r2SCAN run on SrMgAg2 [R-3m] finished: resistivity times mean free path, ρλ (in the basal plane) = 10.67 10⁻¹⁶ Ω m², resistivity times mean free path, ρλ (along c) = 23.97 10⁻¹⁶ Ω m²
LDA run on half-Heusler TaIrGe finished: electron effective mass = 0.26 electron masses
MACE-MPA-0 (machine-learned potential) run on Au3AgZn4 [R-3m], under 20 GPa (remark: without LO-TO splitting) finished: highest zone-center phonon = 205 cm⁻¹
r2SCAN run on Pd3CuNi2In6 [R-3], on the lattice of Pd3CuAu2In6 finished: density of states within about 0.4 eV of the Fermi level = 0.433 states/eV per atom
r2SCAN run on iron disilicide [P4_2/mnm] finished: density = 4.274 g/cm³, mean distance to the nearest neighbour = 2.212 Å, lattice constant a = 5.588 Å, lattice constant c = 2.788 Å, mean distance from the Si site to its 3 nearest neighbours = 2.223 Å; vs expt.: FeSi2 (Cmce): density = 4.93 g/cm³ (298 K, pycnometric)
r2SCAN+D3(BJ) run on barium zinc oxide [P3_121] finished: formation energy = -2.29 eV per atom
PBEsol run on Sr3AsBr3 [Pm-3m] finished: static dielectric constant = 10.6
PBEsol run on LaTaO4 [I41/a] (remark: without LO-TO splitting) finished: highest zone-center phonon = 808 cm⁻¹; vs expt.: LaTaO4 (P21/c): highest zone-centre phonon = 832 cm⁻¹ (polycrystal, 97.5% dense, infrared reflectivity fit)